1. RuCo3Si4 [R3], +4.5% biaxial strain in the (10-10) plane: MACE-MPA-0 (machine-learned potential) average volume per atom 12.1 Å³ per atom
2. InP [R-3m]: PET-OMat-S (machine-learned potential) average volume per atom 26.6 Å³ per atom; vs experiment: InP (F-43m): volume = 25.27 Å³/atom (diffraction)
3. Mn6PtNi5 [P2/m]: PBEsol net spin moment 2.19 μ_B/atom
4. ZrGeSi2O8 [C2]: HSE06@PBE calculated energy gap 6.43 eV
5. ErGa2 [P6/mmm]: PBEsol net spin moment 0.83 μ_B/atom
6. In3BP2As2 [R3m]: PET-OMAD-S (machine-learned potential) B0 68 GPa
7. Hf3S4Se2 [P3m1]: LDA (VWN) calculated minimum vertical band gap 1.171 eV
8. magnesium germanium nitride [P3m1]: HSE06+D3(BJ) calculated minimum vertical band gap 1.450 eV; vs experiment: MgGeN2 (Pna21): band gap = 4.28 eV (film, optical transmittance)
9. luzonite-type In3GaAs4 [P-43m]: r2SCAN+rVV10 (remark: doubtful: it includes the strain energy of another functional's geometry) formation energy from the elements -0.36 eV atom⁻¹
10. ScPb2AsO6 [P4/mmm]: MACE-MPA-0 (machine-learned potential) average volume per atom 13.1 Å³ per atom
11. Ti2NbN3 [C2/m], C2/m order with 44% unlike pairs: SevenNet-0 (machine-learned potential) ΔE relative to the C2/m ordered structure (50% unlike pairs) -4.407 meV per atom
12. orthorhombic manganese monophosphide: PET-OMat-S (machine-learned potential) average volume per atom 12.1 Å³ per atom; vs experiment: volume = 12.34 Å³/atom (diffraction)
13. Pt2BeGa [Fm-3m]: PBEsol frequency of the lowest Γ-point optical mode (negative values denote imaginary frequencies) 96.24 cm^-1
14. InAuO [Pma2]: optB88-vdW density of states within about 0.4 eV of the Fermi energy 0.159 states/eV per atom
15. Ge2As2Te5 [P-3m1], +3% uniaxial strain along [11-20], other dimensions held: rev-vdW-DF2 (remark: doubtful: the gap is so narrow that the bands may be inverted) electron effective mass 0.09 mₑ
16. K4PBr [R-3m], on the lattice of K4PCl: PET-OMAD-S (machine-learned potential) B0 12 GPa
17. SiGe7 [P3m1], -4.5% uniaxial strain along [0001]: r²SCAN average volume per atom 21.7 Å³ per atom
18. PbRuO2S [P4/mmm]: PBE average volume per atom 15.5 Å³ per atom
19. Si5Ge3 [P-43m], -2.25% uniaxial strain along [110]: PBEsol (remark: without LO-TO splitting) highest optical phonon frequency at Γ 477 cm^-1
20. NbRu [P4/mmm], -1% uniaxial strain along [110]: PBE (remark: without LO-TO splitting) highest optical phonon frequency at Γ 151 cm^-1
21. BaBeTe2 [R-3m]: PBEsol D_calc 5.693 g/cm³, mean distance to the closest neighbouring atom 2.962 Å, lattice parameter a 4.265 Å, unit cell dimension c 22.30 Å, average nearest-neighbor distance at the 6-coordinate Be site 2.814 Å
22. dhcp palladium [P63/mmc]: SevenNet-l3i5 (machine-learned potential) average volume per atom 15.5 Å³ per atom; vs experiment: Pd (Fm-3m): volume = 14.75 Å³/atom (diffraction)
23. half-Heusler NiFeSb: AM05 (remark: not the ground state) density of states within about 0.2 eV of the Fermi energy 1.870 states/eV per atom, ⟨vF⟩ 1.695 10⁵ m/s, spin polarization near EF -78.79 %, max. atomic spin moment ms 2.869 Bohr magnetons
24. Al2SeS [P-6m2], at 1 GPa: LDA calculated minimum vertical band gap 2.182 eV